Simulation summary

InAlN2 (P3m1) (at 1.5 GPa) was studied in PBE, where its computed bandgap equals 0.92 eV. As measured, Al0.5In0.5N (alloy, wurtzite, P63mc) has an optical gap of 2.56 eV (film, sputtered on sapphire, degenerate n-type 10^20-10^21 cm-3, Burstein-Moss shifted). MoTaSi2 (R-3m, #166) was studied in PET-MAD-S 1.6 (machine-learned potential) (remark: without LO-TO splitting), where its highest-frequency Γ mode without LO–TO splitting equals 369 cm^-1. Within HSE06@PBE, GeBi3SbS7 (P3m1, #156) (ε_biax = -2% in the (0001) plane) is found to have a computed direct gap E_g,dir of 1.011 eV. Within r2SCAN, TiWRu2 (P4/mmm, #123) (in the TiNbRu2 lattice) is found to have a N(E) within ~0.2 eV of E_F of 0.843 states/eV per atom and a mean Fermi velocity ⟨v_F⟩ of 3.387 10⁵ m/s. Within RPBE, an atomically thin sheet of SnTe (+1.5% in-plane uniaxial strain perpendicular to the shortest lattice vector) (remark: doubtful: the k-points may have missed a band edge, or a crossing of bands) is found to have an EA of 3.23 eV. Within PET-OMat-S (machine-learned potential), cubic perovskite BaRuO3 (Pm-3m, #221) is found to have a V/N of 13.3 Å3/atom. Measurements on BaRuO3 (R-3m) find a volume of 13.78 Å³/atom (diffraction). SrNbO3 (Pm-3m, #221) (in the SrFeO3 lattice) was studied in PET-OMat-S (machine-learned potential), where its polycrystalline longitudinal sound velocity equals 8.249 km s⁻¹, its speed of sound (shear waves, polycrystal) equals 3.765 km s⁻¹ and its θ_D^el equals 553.6 K. SrMgSe2 (P4/mmm, #123) was studied in PBEsol, where its hole eff. mass (directional harmonic avg.) equals 0.307 m0. Within PBEsol, NiAs (F-43m) (remark: doubtful: it includes the strain energy of another functional's geometry) is found to have a ΔE_f of 0.09 eV/atom. In the lab, NiAs (hexagonal, P63/mmc) shows a formation enthalpy of -72 kJ/mol (298 K). Within r2SCAN, PbSiGe2 (Ima2, #46) (C2 ordering) (remark: doubtful: it includes the strain energy of another functional's geometry) is found to have an E − E(P-4m2 ordering) of 12.43 meV atom⁻¹. Zn5Se4Te (I-4m2, #119) (ε_biax = -2% in the (100) plane) was studied in PBE, where its V/N equals 24.1 Å3/atom. An atomically thin sheet of GeZrBi2Br2 (in the HfZrBi2Br2 lattice) was studied in PBE, where its work function φ equals 4.16 eV. Within r2SCAN, Co6VO8 (R-3m, #166) is found to have a maximum local spin moment of 2.620 μB. Cs2Pb2Br5I (Cmmm) (+1.6% biaxial strain in the (010) plane, other dimensions held) was studied in PET-OMat-S (machine-learned potential), where its strain-induced change in total energy equals 3.114 meV atom⁻¹ and its mean in-plane stress (negative in compression) equals 0.662 GPa. CoPt7Ni6 (C2/m, #12) (+1.5% strain applied along the [001] axis) was studied in EAM (force field), where its V/N equals 12.7 Å3/atom. Within PBEsol, HfO2 (P42/nmc) (+1.6% biaxial strain in the (001) plane) is found to have a V/N of 11.1 Å3/atom. Experimentally, unstrained HfO2 (P21/c) has a volume of 11.53 Å³/atom (diffraction). Within PET-OMat-S (machine-learned potential), Cu3AsSe3S (R3m, #160) is found to have a polycrystalline shear modulus in the Voigt-Reuss-Hill approximation of 19.15 GPa, a Young's modulus (Voigt–Reuss–Hill average) of 47.41 GPa, a C11 of 76.70 GPa, a C12 of 40.08 GPa, a C13 of 9.97 GPa and a C33 of 34.22 GPa. Pb2ZrNbO6 (P4/mmm, #123) (ε_biax = +1% in the (001) plane) was studied in r2SCAN, where its unit cell dimension a equals 5.872 Å, its unit-cell edge length c equals 4.088 Å, its mass per unit volume equals 8.184 g/cc, its mean nearest-neighbour distance equals 2.209 Å, its shortest O–X distance (X in the first shell) equals 2.026 Å and its maximum first-shell bond length around oxygen equals 2.126 Å. Within r2SCAN+rVV10, a sheet of H2FeO2 (+1% biaxial strain in its plane) is found to have an EA of 1.14 eV. GeSiO4 (Cmmm, #65) (ε_biax = +1.5% in the (001) plane) was studied in PBE, where its lowest zone-centre optic mode frequency (negative when imaginary) equals 184.2 cm^-1. Within PW91, LaTaO4 (P-4m2, #115) is found to have a hole eff. mass (directional harmonic avg.) of 4.689 m0. Within MACE-MPA-0 (machine-learned potential), MnCo7 (Cmm2, #35) (+3% strain applied along the [100] axis) is found to have a strain-induced change in total energy of 5.496 meV atom⁻¹ and a σ (uniaxial, tension positive) of 5.079 GPa. Within r2SCAN, BaCdBiF (P4/nmm, #129) (-2% strain applied along the [001] axis) is found to have a lowest zone-centre optic mode frequency (negative when imaginary) of 32.47 cm^-1. Within PBE0, NaBaCeSbO6 (F-43m, #216) is found to have a computed bandgap of 4.77 eV.